Compound & Space group & System & Method & Calculated minimum direct band gap [eV] & lab value \\
\hline
La2CrO6 & C2/c & (001) surface, 4.0 Å film & BEEF-vdW & 2.726 & bulk La2CrO6 (C2/c): band gap 2.39 eV (powder, diffuse reflectance absorption edge) \\